Simulation summary

1. Pb5SSe3Te (space group I4mm): r2SCAN+SOC volume 30.4 Å³ per atom
2. rock-salt TiN (space group Fm-3m), +2% biaxial strain in the (111) plane: hybrid DFT (HSE06) volume 9.6 Å³ per atom [measured: unstrained TiN (Fm-3m): volume = 9.51 Å³/atom (diffraction)]
3. cubic Pd3Rh (space group Pm-3m, #221), keeping the Pd3Ag lattice: vdW-DF2 (remark: doubtful) mean Fermi velocity 2.018 10⁵ m/s
4. monoclinic CoPt2Ni (space group P2/m, #10): WC density of states within about 0.2 eV of the Fermi level 1.288 states/eV per atom, mean Fermi velocity 2.900 10⁵ m/s, spin polarisation near the Fermi level -69.32 %, largest spin moment on one atom 1.948 μB
5. bcc Mo, uniaxial [001] strain of +1.5%: AM05 volume 15.4 Å³ per atom [measured: unstrained Mo (Im-3m): volume = 15.59 Å³/atom (diffraction)]
6. hexagonal Al5C3N (space group P63mc, #186), uniaxial [11-20] strain of -1%: DFT (r2SCAN) volume 11.2 Å³ per atom [measured: unstrained Al5C3N (P63mc): volume = 11.22 Å³/atom (diffraction)]
7. zinc-blende InSb (space group F-43m, #216), biaxial ε∥ = +2%, (001) plane: DFT (r2SCAN) (remark: without LO-TO splitting) top optical phonon 170 cm⁻¹ [measured: unstrained InSb (F-43m): highest zone-centre phonon = 179.5 cm⁻¹ (300 K, THz-TDS and far-FTIR reflectivity)]
8. orthorhombic KIO3 (space group Pmn21, #31): DFT (r2SCAN) volume 17.8 Å³ per atom [measured: KIO3 (P1): volume = 17.78 Å³/atom (diffraction)]
9. K3Na6As2P (space group Immm), -1.5% biaxial strain in the (010) plane: PET-OMat-S (machine-learned potential) volume 24.8 Å³ per atom
10. tetragonal Hf2Sn (space group I4/mmm, #139): PET-OMat-S (machine-learned potential) volume 22.0 Å³ per atom
11. cubic MgO2 (space group Pa-3, #205), biaxial ε∥ = -1%, (001) plane: AM05 energy relative to the unstrained cell 1.711 meV/atom, mean in-plane stress, positive in tension -2.869 GPa
12. tetragonal ordered Mg0.25Hg0.25Zn0.5Te (space group I-42m, #121): SevenNet-0 (machine-learned potential) elastic constant C44 17.10 GPa, highest zone-centre vibration of the computed cell 244.4 cm⁻¹, Poisson's ratio (Hill average) 0.355, longitudinal speed of sound in a polycrystal 3.156 km/s, transverse speed of sound in a polycrystal 1.494 km/s, elastic Debye temperature 156.9 K
13. tetragonal Ag4Sn (space group I4/m, #87): DFT (r2SCAN) volume 18.5 Å³ per atom
14. orthorhombic MgSiN2, uniaxial [100] strain of -2.4%: DFT (r2SCAN) volume 10.5 Å³ per atom
15. rhombohedral Sn2Pb3Se2Te3 (space group R3m, #160), uniaxial [1-100] strain of -2.4%: DFT (r2SCAN) lowest optical phonon at the zone centre (negative if imaginary) -32.31 cm⁻¹
16. tetragonal Ga4GeO4 (space group I-4, #82): DFT (LDA) (remark: doubtful) mean electronic relative permittivity 6.734, long-wavelength refractive index (mean over directions) 2.595